Calculated properties

stannite Ag2CoSnS4, +1.6% equibiaxial strain in (100) by vdW-DF -> largest on-site spin moment 2.260 μB
GaAlSb2 in P3m1, +1% uniaxial strain along [0001] by PET-OMAD-S+D3(BJ) (machine-learned potential) -> volume per atom 28 Å³ per atom
SnF2Cl2 in P2/c, at 4.5 GPa by rVV10 (remark: without LO-TO splitting) -> highest optical phonon frequency at Γ 467 cm^-1
Be2Zn3CdSe4Te2 in P1 by PBEsol -> frequency of the lowest Γ-point optical mode (negative values denote imaginary frequencies) 47.56 cm^-1, average high-frequency dielectric constant 7.618, orientationally averaged refractive index in the long-wavelength limit 2.760
InAl4P3As2 in Imm2, -3.6% equibiaxial strain in (001) by SevenNet-l3i5 (machine-learned potential) -> frequency of the lowest Γ-point optical mode (negative values denote imaginary frequencies) 61.66 cm^-1
Pt4AgTiCu4 in Pmmm, at 20 GPa by PBEsol -> volume per atom 13 Å³ per atom
Ca3SnSe4 in P4/mmm by LDA -> calculated band-gap energy 0.4 eV
Ti4Bi2Sb5As in Amm2, +1.2% equibiaxial strain in (010) by r²SCAN -> cell length a 5.911 Å, b-axis length 9.409 Å, unit cell dimension c 9.539 Å, density 8.095 g/cc, ⟨dNN⟩ 2.873 Å, shortest Bi–neighbor distance in the first coordination shell 2.854 Å
ZnGa2O4 in Imma by r²SCAN+D4 -> volume per atom 10 Å³ per atom
B1 ZnO, uniaxial strain ∥ [001]: -0.5% by AM05 (remark: without LO-TO splitting) -> highest optical phonon frequency at Γ 279 cm^-1 [lab value: unstrained ZnO (P63mc): highest zone-centre phonon 551.7 cm⁻¹ (single crystal, 10 K, inelastic neutron scattering)]
ZrAgGa2 in P4/mmm, at 4.5 GPa by r²SCAN -> ΔV/V0 -3.592 %
Mg2InHf3Ir6 in Immm by r²SCAN -> frequency of the lowest Γ-point optical mode (negative values denote imaginary frequencies) 90.42 cm^-1
Sn3Ge3Se2Te4 in Cm, pressurized to 3 GPa by r²SCAN+rVV10 (remark: without LO-TO splitting) -> highest optical phonon frequency at Γ 176 cm^-1
NaRhF6 in R-3, (0001) plane strained biaxially by -2.4%, remaining dimensions unchanged by PBEsol (remark: without LO-TO splitting) -> highest optical phonon frequency at Γ 642 cm^-1
AgBS2 in I-42d by LDA -> calculated Eg^dir 2.052 eV
CsRb3N6I2 in P4 by PBEsol -> compression modulus 16 GPa